First-principles data

Calculations on CuAuCsCl3 (space group Ama2) ([100] axis strained uniaxially by -0.8%) with DFT-PBE yield a V/N of 31.8 Å^3/atom.
With DFT-PBEsol, we obtain for Au2P3 (space group C2/m) ([001] axis strained uniaxially by +4.5%) an elastic strain energy of 7.299 meV atom⁻¹ and a uniaxial tensile stress (negative in compression) of 2.850 GPa.
Calculations on Nb3V3Si2 (space group R32) with MACE-MPA-0 (machine-learned potential) yield a formation energy from the elements of -0.38 eV/atom.
Calculations on Ge3C (space group P-4m2) with GFN1-xTB (tight binding) (remark: without LO-TO splitting) yield a highest optical phonon frequency at Γ of 441 cm⁻¹.
With DFT-PBEsol, we obtain for Sc3Ga2N5 (space group I4/mmm) (on the lattice of Sc3In2N5) a computed bandgap of 0.21 eV.
Calculations on Ba2SrTi3O9 (space group Pm) (-1.2% biaxial strain in the (001) plane) with WC yield an electron effective mass m* of 0.57 mₑ.
With PBE+D3(BJ), we obtain for ordered CuIn0.5Al0.5S2 (space group I-4) ((001) plane strained biaxially by +2%) an elastic strain energy of 3.352 meV atom⁻¹ and an average in-plane normal stress (+ tensile, − compressive) of 1.389 GPa.
Calculations on ordered TlGaS0.25Se1.75 (space group Pm) with PET-MAD-S 1.6+D3(BJ) (machine-learned potential) yield a bulk modulus of 30 GPa.
With DFT-PBE, we obtain for Fe5V5Si6 (space group Amm2) a net magnetization of 0.37 Bohr magnetons per atom.
Calculations on HfMoN2 (space group P-6m2) with DFT-PBE yield a lowest zone-center optical phonon frequency (negative if imaginary) of 86.07 cm⁻¹.
With DFT-r2SCAN, we obtain for Ti3Sr2BaO9 (space group P4/mmm) ((001)-plane biaxial strain: +1.6%, cell clamped out of plane) an elastic strain energy of 7.695 meV atom⁻¹ and an average in-plane normal stress (+ tensile, − compressive) of 6.494 GPa.
With PET-OMat-S+D3(BJ) (machine-learned potential), we obtain for double perovskite NbScBa2O6 ((001) plane strained biaxially by +1.6%) a V/N of 14.5 Å^3/atom.
With DFT-PBEsol, we obtain for MnLaPS (space group P4/nmm) a lattice constant a of 3.805 angstrom, a unit-cell edge length c of 9.915 angstrom, a crystal density of 5.944 g/cm^3, a mean nearest-neighbour (NN) spacing of 2.553 angstrom, a shortest La–X distance (X in the first shell) of 2.920 angstrom and a longest center-to-vertex distance in the La coordination polyhedron of 3.337 angstrom.
Calculations on ThSi (space group P63/mmc) ([0001] axis strained uniaxially by +3%) with PET-OMat-S (machine-learned potential) (remark: without LO-TO splitting) yield a highest optical phonon frequency at Γ of 258 cm⁻¹.
Calculations on NaSn2As2 (space group R-3m) (at 3 GPa) with DFT-PBEsol yield a density of states within about 0.2 eV of the Fermi energy of 0.313 states/eV per atom.
With PET-OMat-S (machine-learned potential), we obtain for AuFeV2O7 (space group C2) a V/N of 13.6 Å^3/atom.
Calculations on a two-dimensional crystal of HfS2 (uniaxial ε = -1% along the shortest lattice translation) with DFT-PBE yield an elastic strain energy of 0.952 meV atom⁻¹ and a uniaxial membrane stress (negative in compression) of -0.798 N/m.
Calculations on cubic NbN with rVV10 yield a V/N of 11.3 Å^3/atom. Measurements on it find a volume of 10.52 Å³/atom (diffraction).
Calculations on shandite Sn2Ni3S2 with DFT-PBE yield a density of states within about 0.2 eV of the Fermi energy of 0.501 states/eV per atom.
With DFT-PBEsol, we obtain for a two-dimensional crystal of Sb2STe2 (isotropic in-plane strain of +1.5%) a mean nearest-neighbour (NN) spacing of 2.899 angstrom, a geometric thickness (center to center of the outermost atoms) of 6.982 angstrom, a shortest Sb–X distance (X in the first shell) of 2.699 angstrom and a longest center-to-vertex distance in the Sb coordination polyhedron of 3.137 angstrom.
With DFT-PBE, we obtain for CdO (space group Fm-3m) a V/N of 13.7 Å^3/atom. Experiment gives it a volume of 12.94 Å³/atom (diffraction).
Calculations on cubic BiK3 with HSE06@PBE yield a computed bandgap of 0.74 eV.
Calculations on Sn2Cu3Ag3 (space group Pmm2) ([010]–[001] shear strain: +1.5%) with revPBE yield a density of states within about 0.2 eV of the Fermi energy of 0.281 states/eV per atom.
With DFT-r2SCAN, we obtain for In2S3 (space group R-3) a V/N of 23.1 Å^3/atom. Experiment gives In2S3 (R-3c) a volume of 21.83 Å³/atom (diffraction).